Computed values

[GGA-PBEsol] hexagonal NbB2, -1.2% biaxial strain in the (0001) plane: unit-cell edge length a = 3.059 Å, cell length c = 3.319 Å, mass density = 7.071 g/cm3, average nearest-neighbor distance ⟨dNN⟩ = 1.985 Å, shortest B–neighbor distance in the first coordination shell = 1.766 Å, distance from boron to the furthest atom in its first coordination sphere = 1.766 Å [expt.: unstrained NbB2 (AlB2-type hexagonal, P6/mmm): a = 3.111, c = 3.267 Å (ceramic, X-ray diffraction); unstrained NbB2 (hexagonal, P6/mmm): density 6.98 g/cm³]
[PBE+D3(BJ)] SnHfS2Se2 (P3m1, no. 156): unit-cell edge length a = 3.702 Å, cell length c = 12.00 Å, mass density = 6.055 g/cm3, average nearest-neighbor distance ⟨dNN⟩ = 2.607 Å, shortest Sn–neighbor distance in the first coordination shell = 2.598 Å, distance from tin to the furthest atom in its first coordination sphere = 2.688 Å
[GGA-PBE] ZrNBr (Cmmm, no. 65), at 6 GPa: unit-cell edge length a = 6.762 Å, unit cell dimension b = 9.844 Å, cell length c = 3.337 Å, mass density = 5.537 g/cm3, average nearest-neighbor distance ⟨dNN⟩ = 2.281 Å, avg. 1NN shell distance (Zr site) = 2.107 Å
[r2SCAN meta-GGA] Si5C3 (Pm, no. 6): unit-cell edge length a = 4.992 Å, unit cell dimension b = 2.764 Å, cell length c = 6.939 Å, mass density = 3.137 g/cm3, average nearest-neighbor distance ⟨dNN⟩ = 1.850 Å, angle between the a and c axes of the conventional cell = 102.7 degrees
[GGA-PBE] FeCo2CSn (P4/mmm, no. 123), -0.75% biaxial strain in the (001) plane: unit-cell edge length a = 3.811 Å, cell length c = 3.916 Å, mass density = 8.889 g/cm3, average nearest-neighbor distance ⟨dNN⟩ = 2.074 Å, shortest Fe–neighbor distance in the first coordination shell = 1.958 Å, distance from iron to the furthest atom in its first coordination sphere = 1.958 Å
[GGA-PBEsol] Hf2InLiO6 (Pmm2, no. 25), at 3 GPa: unit-cell edge length a = 3.521 Å, unit cell dimension b = 7.916 Å, cell length c = 4.859 Å, mass density = 7.048 g/cm3, average nearest-neighbor distance ⟨dNN⟩ = 1.994 Å, shortest O–neighbor distance in the first coordination shell = 1.935 Å
[PBE+D3(BJ)] Au2BrI (Amm2, no. 38), -2% biaxial strain in the (010) plane: unit-cell edge length a = 3.728 Å, unit cell dimension b = 7.033 Å, cell length c = 8.252 Å, mass density = 9.221 g/cm3, average nearest-neighbor distance ⟨dNN⟩ = 2.596 Å, shortest I–neighbor distance in the first coordination shell = 2.656 Å
[r²SCAN+D3(BJ)] In4SeS3 (P1), +0.75% biaxial strain in the (001) plane: unit-cell edge length a = 6.091 Å, unit cell dimension b = 6.101 Å, cell length c = 6.107 Å, mass density = 5.292 g/cm3, average nearest-neighbor distance ⟨dNN⟩ = 2.569 Å, shortest Se–neighbor distance in the first coordination shell = 2.659 Å
[PBE+D3(BJ)] BiSbSe2Te (R3m, no. 160), +0.75% biaxial strain in the (0001) plane: unit-cell edge length a = 4.203 Å, cell length c = 28.50 Å, mass density = 7.041 g/cm3, average nearest-neighbor distance ⟨dNN⟩ = 2.914 Å, shortest Sb–neighbor distance in the first coordination shell = 2.831 Å, distance from antimony to the furthest atom in its first coordination sphere = 3.145 Å [expt.: unstrained BiSbSe2Te (R3m): a = 4.16, c = 29.41 Å (powder XRD of crushed crystals)]
[r2SCAN meta-GGA] Ge8Se7Te (C2/m, no. 12): unit-cell edge length a = 13.87 Å, unit cell dimension b = 8.001 Å, cell length c = 6.940 Å, mass density = 5.769 g/cm3, average nearest-neighbor distance ⟨dNN⟩ = 2.811 Å, angle between the a and c axes of the conventional cell = 109.4 degrees
[GGA-PBEsol] NiTiSi4 (R-3m, no. 166): unit-cell edge length a = 3.642 Å, cell length c = 22.64 Å, mass density = 4.193 g/cm3, average nearest-neighbor distance ⟨dNN⟩ = 2.353 Å, shortest Ni–neighbor distance in the first coordination shell = 2.283 Å, distance from nickel to the furthest atom in its first coordination sphere = 2.344 Å
[GGA-PBE] CaPbTi2O6 (P4mm), at 10 GPa: unit-cell edge length a = 3.848 Å, cell length c = 7.824 Å, mass density = 6.293 g/cm3, average nearest-neighbor distance ⟨dNN⟩ = 2.019 Å, shortest Ca–neighbor distance in the first coordination shell = 2.494 Å, distance from calcium to the furthest atom in its first coordination sphere = 2.494 Å
[PBE+D3(BJ)] W2SeTe3 (P3m1, no. 156): unit-cell edge length a = 3.443 Å, cell length c = 13.50 Å, mass density = 9.938 g/cm3, average nearest-neighbor distance ⟨dNN⟩ = 2.664 Å, shortest W–neighbor distance in the first coordination shell = 2.558 Å, distance from tungsten to the furthest atom in its first coordination sphere = 2.723 Å
[GGA-PBEsol] klockmannite CuSe, at 2.5 GPa: unit-cell edge length a = 3.927 Å, cell length c = 16.97 Å, mass density = 6.267 g/cm3, average nearest-neighbor distance ⟨dNN⟩ = 2.325 Å [expt.: CuSe (klockmannite, P63/mmc) at ambient pressure: density 5.99 g/cm³ (natural mineral); CuSe (klockmannite, approximately B18 type, P63/mmc) at ambient pressure: a = 3.94, c = 17.25 Å (subcell; superstructure a'=12a)]
[GGA-PBEsol] FeGe2 (Fmmm, no. 69), at 20 GPa: unit-cell edge length a = 4.732 Å, unit cell dimension b = 7.942 Å, cell length c = 7.958 Å, mass density = 8.932 g/cm3, average nearest-neighbor distance ⟨dNN⟩ = 2.409 Å, shortest Fe–neighbor distance in the first coordination shell = 2.366 Å [expt.: FeGe2 (tetragonal, I4/mcm) at ambient pressure: density 7.7 g/cm³]
[GGA-PBEsol] B32 AlLi, -1% biaxial strain in the (111) plane: unit-cell edge length a = 6.284 Å, mass density = 1.816 g/cm3, average nearest-neighbor distance ⟨dNN⟩ = 2.712 Å, shortest Al–neighbor distance in the first coordination shell = 2.714 Å, distance from aluminum to the furthest atom in its first coordination sphere = 2.742 Å, lattice strain perpendicular to the (111) planes = 0.280 % [expt.: unstrained AlLi (δ, cubic, Fd-3m): density 1.725 g/cm³; unstrained AlLi (δ, cubic, Fd-3m): a = 6.37 Å]
[r2SCAN meta-GGA] VTiHfN3 (I4mm, no. 107), -1.2% biaxial strain in the (001) plane: unit-cell edge length a = 3.011 Å, cell length c = 13.15 Å, mass density = 8.895 g/cm3, average nearest-neighbor distance ⟨dNN⟩ = 2.067 Å, shortest V–neighbor distance in the first coordination shell = 2.065 Å, distance from vanadium to the furthest atom in its first coordination sphere = 2.335 Å
[GGA-PBE] Ni2Co2GeSi3 (Pm, no. 6), -3% biaxial strain in the (001) plane: unit-cell edge length a = 5.098 Å, unit cell dimension b = 3.116 Å, cell length c = 6.023 Å, mass density = 6.804 g/cm3, average nearest-neighbor distance ⟨dNN⟩ = 2.269 Å, shortest Ni–neighbor distance in the first coordination shell = 2.242 Å
[GGA-PBE] double perovskite TiLa2MgO6, +3% uniaxial strain along [100]: unit-cell edge length a = 5.745 Å, unit cell dimension b = 5.601 Å, cell length c = 9.710 Å, mass density = 5.869 g/cm3, average nearest-neighbor distance ⟨dNN⟩ = 2.080 Å, shortest O–neighbor distance in the first coordination shell = 1.972 Å [expt.: TiLa2MgO6 (P21/c): a = 5.564 Å (powder XRD, on the paper's own axes)]
[rVV10] PbSi2CGe2 (P3m1, no. 156): unit-cell edge length a = 3.277 Å, cell length c = 12.67 Å, mass density = 5.930 g/cm3, average nearest-neighbor distance ⟨dNN⟩ = 2.291 Å, shortest Ge–neighbor distance in the first coordination shell = 2.412 Å, distance from germanium to the furthest atom in its first coordination sphere = 2.532 Å
[GGA-PBEsol] Be2KBO3F2 (R-3c, no. 167), -1.2% uniaxial strain along [0001]: unit-cell edge length a = 4.434 Å, cell length c = 37.20 Å, mass density = 2.421 g/cm3, average nearest-neighbor distance ⟨dNN⟩ = 1.595 Å, shortest F–neighbor distance in the first coordination shell = 1.529 Å, distance from fluorine to the furthest atom in its first coordination sphere = 1.529 Å [expt.: unstrained Be2KBO3F2 (R-3c): a = 4.422, c = 37.524 Å (298 K, diffraction); unstrained Be2KBO3F2 (R32): density 2.4 g/cm³ (single crystal)]
[GGA-PBEsol] MoW6 (Fmmm, no. 69): unit-cell edge length a = 3.149 Å, unit cell dimension b = 4.450 Å, cell length c = 31.22 Å, mass density = 18.20 g/cm3, average nearest-neighbor distance ⟨dNN⟩ = 2.724 Å, shortest W–neighbor distance in the first coordination shell = 2.721 Å
[PBE+D3(BJ)] W3NbS7Se (Pm, no. 6), +2% biaxial strain in the (001) plane: unit-cell edge length a = 5.670 Å, unit cell dimension b = 3.271 Å, cell length c = 12.00 Å, mass density = 7.071 g/cm3, average nearest-neighbor distance ⟨dNN⟩ = 2.434 Å, shortest W–neighbor distance in the first coordination shell = 2.413 Å
[GGA-PBE] RhCo4Ni2 (R3m): unit-cell edge length a = 2.548 Å, cell length c = 43.14 Å, mass density = 9.365 g/cm3, average nearest-neighbor distance ⟨dNN⟩ = 2.489 Å, shortest Rh–neighbor distance in the first coordination shell = 2.548 Å, distance from rhodium to the furthest atom in its first coordination sphere = 2.633 Å
[GGA-PBE] Sr2Ti2O3Se3 (Cmmm), at 1.5 GPa: unit-cell edge length a = 7.568 Å, unit cell dimension b = 9.411 Å, cell length c = 5.174 Å, mass density = 5.010 g/cm3, average nearest-neighbor distance ⟨dNN⟩ = 2.357 Å, shortest O–neighbor distance in the first coordination shell = 1.935 Å
[r²SCAN+D3(BJ)] B2NP (Cmm2, no. 35), at 4 GPa: unit-cell edge length a = 2.807 Å, unit cell dimension b = 6.633 Å, cell length c = 4.992 Å, mass density = 2.380 g/cm3, average nearest-neighbor distance ⟨dNN⟩ = 1.549 Å, shortest B–neighbor distance in the first coordination shell = 1.447 Å
[r2SCAN meta-GGA] AlWN2 (P3m1, no. 156), +1.2% biaxial strain in the (0001) plane: unit-cell edge length a = 3.014 Å, cell length c = 5.739 Å, mass density = 8.786 g/cm3, average nearest-neighbor distance ⟨dNN⟩ = 1.903 Å, shortest Al–neighbor distance in the first coordination shell = 1.849 Å, distance from aluminum to the furthest atom in its first coordination sphere = 1.874 Å
[GGA-PBEsol] GaIn3N4 (Cm, no. 8), +2.4% biaxial strain in the (100) plane: unit-cell edge length a = 12.57 Å, unit cell dimension b = 3.525 Å, cell length c = 6.124 Å, mass density = 6.575 g/cm3, average nearest-neighbor distance ⟨dNN⟩ = 2.068 Å, shortest Ga–neighbor distance in the first coordination shell = 1.972 Å
[GGA-PBEsol] WNbTa2O8 (P-1, no. 2): unit-cell edge length a = 4.948 Å, unit cell dimension b = 5.632 Å, cell length c = 5.698 Å, mass density = 9.215 g/cm3, average nearest-neighbor distance ⟨dNN⟩ = 2.000 Å
[r2SCAN meta-GGA] palmierite-type Sr3P2O8, +2% uniaxial strain along [11-20]: unit-cell edge length a = 5.391 Å, cell length c = 19.76 Å, mass density = 4.475 g/cm3, average nearest-neighbor distance ⟨dNN⟩ = 1.757 Å, shortest Sr–neighbor distance in the first coordination shell = 2.431 Å, distance from strontium to the furthest atom in its first coordination sphere = 2.800 Å [expt.: unstrained Sr3P2O8 (rhombohedral, R-3m): a = 5.389, c = 19.79 Å (hexagonal axes); unstrained Sr3P2O8 (trigonal, R-3m): density 4.53 g/cm³]
[PBE+U] CrSnO2F2 (C2/c, no. 15): unit-cell edge length a = 12.17 Å, unit cell dimension b = 4.963 Å, cell length c = 5.781 Å, angle between the a and c axes of the conventional cell = 98.30 degrees
[GGA-PBE] ZrOS (P213, no. 198): unit-cell edge length a = 5.745 Å, mass density = 4.879 g/cm3, average nearest-neighbor distance ⟨dNN⟩ = 2.261 Å [expt.: a = 5.696 Å (diffraction), density 4.87 g/cm³ (cubic)]